Calculated properties

| crystal | space group | system | experimental value | theory | remark | result |
|---|---|---|---|---|---|---|
| LiSn2S4 | Fd-3m | element: Sn | - | r2SCAN, with a core hole | - | mean Sn 3d5/2 BE (with core hole) 485.62 eV; range of Sn 3d5/2 core-level binding energies across sites 0.00 eV |
| cubic In₂O₇Si₂ | Fd3̄m | temperature: 300 | - | Boltzmann equation in PET-MAD, on a structure that the potential relaxed and DFT didn't | - | coherence (tunnelling) conductivity normalised to total κ_L at 300 K (BTE, MLIP force constants) 24.95 %; proportion of heat-carrying phonon scattering due to 4-phonon interactions at 300 K (Peierls-Boltzmann equation, machine-learning force field) 7.2 %; phonon MFP at 50% of cumulative κ_L at 300 K from the Boltzmann transport equation with an MLIP 3.8 nm; a-axis lattice thermal conductivity at 300 K (BTE, machine-learned potential) 3.94 W/m·K; κ_ph,b (300 K, MLIP + BTE) 3.94 W/m·K; κ_ph ∥ c (300 K, BTE, ML potential) 3.94 W/m·K |
| schafarzikite-type MgO₄Sb₂ | - | - | density = 5.09 g/cm³ | r2SCAN | - | mass density 5.11 g/cc; formation energy with respect to competing phases -54 meV/atom; atomization energy per atom 4.48 eV/atom |
| orthorhombic Ag₂AsIn₃S₄ | Cmc2₁ | - | - | r2SCAN | - | bulk modulus B_0 57 GPa |
| BaSrScGaO5 | Cc | temperature: 300 | - | HSE06 | - | phonon thermal conductivity κ_ph at 300 K in the best heat-conducting direction, calculated with HSE06 2.70 W/m·K; isotopically pure mean κ_L at 300 K (HSE06, BTE) 2.43 W/m·K; relative contribution of four-phonon processes to the scattering of heat-carrying modes at 300 K, from the Boltzmann transport equation with HSE06 9.5 %; phonon mean-free-path at a normalised accumulated thermal conductivity of 0.5 at 300 K (Peierls–Boltzmann equation, HSE06) 34.3 nm; phonon thermal conductivity along a at 300 K from the BTE with HSE06 force constants 2.02 W/m·K; lattice thermal conductivity κ_b at 300 K from HSE06 BTE calculations 2.56 W/m·K |
| monoclinic dysprosium cadmium titanium oxide (Dy₆CdTiO₁₂) | Cm | - | - | r2SCAN, static, by perturbation theory | - | powder-averaged static SHG coefficient 2.67 pm/V; largest static nonlinear optical coefficient d for parallel polarisations 4.71 pm/V |
| monoclinic AsLa₂Mo₂O₁₂Tl | C2/c | - | - | r2SCAN | - | shear elastic modulus 30 GPa; modulus of elasticity 79 GPa |
| Ba3Al6Si2O16 | C2 | (010) surface | - | r2SCAN | may be polar | γ_surf 1.36 J m⁻² |
| AgO | P42/mmc | double counting: following, kelvin: 600 | AgO (P21/c): band gap = 1.0 eV (lower end of a quoted experimental range) | r2SCAN+DMFT at 600 K, paramagnetic | - | paramagnetic DMFT band gap 0.0 eV |
| rhombohedral strontium ruthenium oxide (Sr₄RuO₆) | R3̄c | - | - | r2SCAN | - | bulk modulus B_0 106 GPa |
| cubic calcium telluride (CaTe₂) | Pa3̄ | (100) surface | - | r2SCAN+rVV10 | - | γ_surf 0.41 J m⁻² |
| orthorhombic scandium nickel carbide (Sc₃NiC₄) | Immm | spin-orbit: if heavy | - | r2SCAN | - | phonon-limited resistivity at 300 K along the most conductive direction (r2SCAN, with any spin-orbit correction) 21.55 micro-ohm cm; maximum-to-minimum directional resistivity ratio from r2SCAN with any spin-orbit coupling correction 4.22; ρ_ph(77 K) from Ziman's formula (r2SCAN, with any SOC correction) 1.57 micro-ohm cm; temperature coefficient of the phonon-limited resistivity at 300 K (r2SCAN, with any spin-orbit correction) 0.484 % per K; r2SCAN Drude scattering time τ of electrons at 300 K, including any SOC correction 20.4 fs; ω_p (r2SCAN + SOC correction, if any) 2.63 eV |